Simulation summary

1. Cs3TiF7 (space group P4/mbm): r2SCAN volume per atom 20.3 A^3/atom; vs measured: volume 20.60 Å³/atom (diffraction)